paraelectric NbLiO$_3$, at 3 GPa by HSE06@PBE => calculated band-gap energy 4.59 eV; vs observed: NbLiO3 (ferroelectric, congruent, R3c) at ambient pressure: optical gap 3.94 eV (UV-VIS absorption)
Sn$_2$CdMgO$_6$ [No. 146], +2% biaxial strain in the (0001) plane by PW91 => calculated band-gap energy 1.38 eV
Ge$_2$ZrSnO$_6$ [No. 107] by PW91 => calculated band-gap energy 1.59 eV
Ge$_2$SeTe [No. 8], -0.75% uniaxial strain along [010] by DFT (LDA) => calculated band-gap energy 0.32 eV
MoMnSr$_2$O$_6$ [No. 225], at 2 GPa by optB88-vdW (remark: doubtful) => calculated band-gap energy 0.00 eV
AlGa$_2$P$_2$As [No. 156], at 6 GPa by HSE06@PBE => calculated band-gap energy 2.02 eV
NiPtFe$_2$ [No. 25], -1.5% biaxial strain in the (010) plane by DFT (LDA) => calculated band-gap energy 0.00 eV
InAlBi2 [R-3m] by DFT (LDA) => calculated band-gap energy 0.00 eV
Ga$_6$ScYN$_8$ [No. 12] by DFT-PBE => calculated band-gap energy 0.00 eV
Sn$_5$MgO$_6$ [No. 156], on the lattice of MgZn5O6 by DFT-PBE => calculated band-gap energy 0.00 eV
Ag2Li2Ta3NbO12 [R3], -1.6% biaxial strain in the (0001) plane by DFT-PBEsol => calculated band-gap energy 1.99 eV
CaSrPI [No. 25], at 3 GPa by hybrid DFT (HSE06) => calculated band-gap energy 1.60 eV
HgZnSe2 [P3m1] by hybrid DFT (HSE06) => calculated band-gap energy 0.67 eV
AlSb by HSE06@PBE => calculated band-gap energy 1.75 eV; vs observed: band gap 1.65 eV (zincblende)
W2Mo2S3Te5 [Pm], +1.5% uniaxial strain along [100] by GW (G0W0@PBE) => calculated band-gap energy 1.03 eV
Sn$_4$S$_4$Se$_3$Te [No. 156], +2% uniaxial strain along [11-20], other dimensions held by PBE+D3(BJ) => calculated band-gap energy 0.00 eV